DFT results

| Formula | Symmetry | Case | Method | Remark | Result | measured |
|---|---|---|---|---|---|---|
| HfFe6Ge6-type LuMn₆Sn₆ | - | - | MACE-MPA-0 (machine-learned potential) | - | volume 18.2 Å³/atom | - |
| hafnium dodecaboride | Fm-3m, cubic | - | rSCAN | - | formation energy -0.21 eV/atom | - |
| MoFeP | Pnma, orthorhombic | - | DFT (PBE) | - | magnetic moment 0.00 μB/atom | - |
| rock-salt lutetium monotelluride | - | - | PBE+D3 | - | volume 27.2 Å³/atom | volume = 26.48 Å³/atom (diffraction) |
| GaAsP₂ | - | nanosheet, uniaxially strained by +1.5% along a shortest lattice vector, transverse dimensions unchanged | DFT (PBE) | - | calculated smallest direct gap 0.454 eV | - |
| LiRuIn₂ | Fm-3m, cubic | - | PET-OMat-S (machine-learned potential) | - | longitudinal speed of sound in a polycrystal 4.156 km/s; transverse speed of sound in a polycrystal 2.138 km/s; elastic Debye temperature 275.2 K | - |
| FeSeS | Pmn2₁, orthorhombic | - | DFT (PBEsol) | - | longest distance from S to its first shell of neighbours 2.420 Å | - |
| Ti2SiGe | Pmmm | -1.5% biaxial strain in the (001) plane | DFT-LDA | - | volume 14.4 Å³/atom | - |
| W₄Se₇Te | P3m1, trigonal | (0001)-plane biaxial strain: -3% | PBE+D3(BJ) | - | calculated band gap 0.72 eV | - |
| Ga₂AlAs₃ | Imm2, orthorhombic | +0.8% axial strain in the [010] direction | GFN1-xTB (tight binding) | - | volume 23.3 Å³/atom | - |
| Y₂Ag₅Al | R-3m, rhombohedral | - | PW91 | - | calculated band gap 0.00 eV | - |
| CsVBr₃ | P6₃/mmc, hexagonal | (10-10) in-plane biaxial strain of +4.5%, no out-of-plane cell relaxation | RPBE | not the ground state | magnetic moment 0.60 μB/atom | - |
| CoNb₃S₆ | P6₃22, hexagonal | (0001)-plane biaxial strain: -3% | DFT (PBEsol) | - | density of states within about 0.4 eV of the Fermi level 0.464 states/eV per atom; energy relative to the unstrained cell 26.18 meV/atom; mean in-plane stress, positive in tension -8.811 GPa | - |
| MgH₂MoO₅ | P-1, triclinic | +1% axial strain in the [001] direction | DFT (PBE) | - | longest distance from Mg to its first shell of neighbours 2.207 Å; mean transverse strain -0.184 % | - |
| TiVGe₄ | F222, orthorhombic | +0.8% axial strain in the [100] direction | DFT (PBE) | - | volume 15.6 Å³/atom | - |
| ZrSi₂O₆ | C222, orthorhombic | - | DFT (PBEsol) | - | volume 17.2 Å³/atom | - |
| zinc-blende SiGe | F-43m, cubic | (001)-plane biaxial strain: +1.5% | GFN1-xTB (tight binding) | doubtful: the gap is so narrow that the bands may be inverted | electron effective mass 0.33 m_e | - |
| TaSiC₂ | P3m1, trigonal | - | DFT (PBE) | - | density of states within about 0.2 eV of the Fermi level 0.283 states/eV per atom | - |
| InAlAsSb | Pmm2, orthorhombic | (100)-plane biaxial strain: +0.75% | DFT (PBE) | - | longest distance from Sb to its first shell of neighbours 2.823 Å; strain normal to the (100) plane -0.511 % | - |
| arsenic triselenide | - | nanosheet, uniaxial ε = +0.8% along the shortest lattice translation | DFT (PBEsol) | without LO-TO splitting | highest zone-center phonon 289 cm-1 | - |
| Cd3Zn3S5Se | P3m1 | +3% uniaxial strain along [11-20] | HSE06@PBE | - | calculated band gap 2.13 eV | - |
| delafossite ScAgO₂ | - | - | DFT (PBE) | - | hole mass (harmonic mean over directions) 0.676 m_e | - |
| Ga2AlN3 | P63mc | - | WC | - | calculated smallest direct gap 2.570 eV | Ga2AlN3 (alloy, P63mc): band gap = 4.09 eV (film, photoluminescence peak) |
| LiLaHfTiO₆ | F-43m, cubic | at a pressure of 10 GPa | r2SCAN meta-GGA | - | volume 11.9 Å³/atom | - |
| Ru₂IrNi | P3m1, trigonal | - | WC | - | volume 13.0 Å³/atom | - |
| Cs₂YAgCl₆ | P4/mmm, tetragonal | ordering with P4/mmm symmetry, 67% of pairs unlike | PET-OMat-S+D3(BJ) (machine-learned potential) | - | volume 31.0 Å³/atom | - |
| MoIr₂B₄ | Immm, orthorhombic | using the MoCo₂B₄ cell parameters | DFT (PBE) | - | density of states within about 0.2 eV of the Fermi level 0.212 states/eV per atom | - |
| Fe₂AlB₂ MAB phase | - | (001)-plane biaxial strain: +0.8% | DFT (PBE) | - | volume 9.3 Å³/atom | unstrained Fe2AlB2 (Cmmm): volume = 9.28 Å³/atom (diffraction) |
| L21 MnFe₂Si | - | - | DFT (PBE) | not the ground state | magnetic moment 0.75 μB/atom | saturation moment per atom = 0.4625 μB (2 K, spontaneous magnetization) |
| NbMo₂WSe₈ | Pmm2, orthorhombic | - | r²SCAN+D3(BJ) | - | volume 20.8 Å³/atom | - |
| Hf3SiO8 | C2/m | - | DFT (PBEsol) | - | mean distance from the Hf site to its 6 nearest neighbours 2.082 Å | - |
| MgZn₃O₄ | P3m1, trigonal | -3% axial strain in the [0001] direction | rigid-ion Morse (force field) | - | energy relative to the unstrained cell 2.217 meV/atom; uniaxial stress, positive in tension -1.729 GPa | - |